[rVV10] 2H-NbS2 (P6_3/mmc), +3% uniaxial strain along [11-20] (remark: without LO-TO splitting): highest zone-center phonon = 376 cm⁻¹; vs experiment: unstrained NbS2 (3-layer polytype, R3m): highest zone-centre phonon 450 cm⁻¹ (Raman spectroscopy)
[PBEsol] rhombohedral GaAlF6 (R-3) (remark: without LO-TO splitting): highest zone-center phonon = 662 cm⁻¹
[r²SCAN] cubic RhRb3H6 (Fm-3m), -2.4% uniaxial strain along [110], other dimensions held (remark: without LO-TO splitting): highest zone-center phonon = 1961 cm⁻¹
[PBEsol] Ta10MoW (C2/m), +1.5% biaxial strain in the (001) plane (remark: without LO-TO splitting): highest zone-center phonon = 200 cm⁻¹
[EAM (force field)] hexagonal Pd5Ni (P-62m) (remark: without LO-TO splitting): highest zone-center phonon = 215 cm⁻¹
[PBEsol] rhombohedral AlAgSe2 (R-3m) (remark: without LO-TO splitting): highest zone-center phonon = 372 cm⁻¹
[r²SCAN] orthorhombic V2TaC2 (Immm) (remark: without LO-TO splitting): highest zone-center phonon = 716 cm⁻¹
[HSE06] AuCuSc2O4 (P-6m2), at 4 GPa (remark: without LO-TO splitting): highest zone-center phonon = 753 cm⁻¹
[r²SCAN] tetragonal GaMn3 (remark: without LO-TO splitting): highest zone-center phonon = 257 cm⁻¹
[PBEsol] tetragonal Lu2Ba2O5 (P4/mmm), -1.5% biaxial strain in the (001) plane (remark: without LO-TO splitting): highest zone-center phonon = 710 cm⁻¹
[PBEsol] trigonal AlSiCN (P3m1), +3% biaxial strain in the (11-20) plane (remark: without LO-TO splitting): highest zone-center phonon = 764 cm⁻¹
[SevenNet-l3i5 (machine-learned potential)] PdTe2 (P-3m1) (remark: without LO-TO splitting): highest zone-center phonon = 157 cm⁻¹
[rev-vdW-DF2] r-BN (R3m), -1% uniaxial strain along [11-20] (remark: without LO-TO splitting): highest zone-center phonon = 1370 cm⁻¹; vs experiment: unstrained BN (rhombohedral, ABC stacking, R3m): highest zone-centre phonon 1366 cm⁻¹ (powder, Raman spectroscopy)
[PBEsol] V2Co3Ni (Cmmm) (remark: without LO-TO splitting): highest zone-center phonon = 311 cm⁻¹
[SevenNet-l3i5 (machine-learned potential)] monoclinic PbZnK2O4 (P2/m) (remark: without LO-TO splitting): highest zone-center phonon = 468 cm⁻¹
[HSE06] cubic BaKSb (F-43m) (remark: without LO-TO splitting): highest zone-center phonon = 117 cm⁻¹